## AlB2-type zirconium boride, at 2.5 GPa
DFT-PBEsol results
elastic constant C33: 468.3 GPa
elastic constant C44: 274.1 GPa
Poisson's ratio (Hill average): 0.138
longitudinal speed of sound in a polycrystal: 9.731 km/s
transverse speed of sound in a polycrystal: 6.307 km/s
elastic Debye temperature: 956.4 K
measured: ZrB2 (P6/mmm) at ambient pressure: C33 = 436 GPa (single crystal, 300 K, rectangular parallelepiped resonance), Poisson's ratio = 0.11 (polycrystal), Debye temperature = 585 K; ZrB2 (hexagonal, P6/mmm) at ambient pressure: C44 = 248 GPa

## ordered Mg0.5Zn0.5O (P3m1, #156), +2% biaxial strain in the (0001) plane
DFT-PBEsol results
elastic constant C33: 119.4 GPa
elastic constant C44: 50.03 GPa
energy relative to the unstrained cell: 4.911 meV/atom
mean in-plane stress, positive in tension: 3.401 GPa
Poisson's ratio (Hill average): 0.348
longitudinal speed of sound in a polycrystal: 6.369 km/s

## CaCN2 (calcium carbodiimide) (R-3m, #166), -0.75% biaxial strain in the (0001) plane
DFT-PBEsol results
elastic constant C33: 221.9 GPa
elastic constant C44: 6.20 GPa
energy relative to the unstrained cell: 0.676 meV/atom
mean in-plane stress, positive in tension: -0.851 GPa
Poisson's ratio (Hill average): 0.386

## rhombohedral tetraaluminium tricarbide (R-3m, #166), at 4 GPa
DFT-PBEsol results
elastic constant C33: 397.2 GPa
elastic constant C44: 107.5 GPa
Poisson's ratio (Hill average): 0.232
longitudinal speed of sound in a polycrystal: 10.54 km/s
transverse speed of sound in a polycrystal: 6.230 km/s
elastic Debye temperature: 918.1 K

## ScLiGe (P63mc, #186)
DFT-PBEsol results
elastic constant C33: 121.9 GPa
elastic constant C44: 70.53 GPa
Poisson's ratio (Hill average): 0.171
longitudinal speed of sound in a polycrystal: 6.130 km/s
transverse speed of sound in a polycrystal: 3.863 km/s
elastic Debye temperature: 495.8 K